Simulation summary

We ran SG4 on Ba2In2O5 (barium indate) (Ima2, no. 46) and found that its theoretical maximum bandgap in the neighbourhood of the Fermi energy is 1.023 eV and its theoretical energy of the lowest unoccupied state relative to the highest occupied state is 1.023 eV. Measurements on it find an optical gap of 2.94 eV (at an unstated temperature, by diffuse reflectance spectroscopy, on a polycrystal).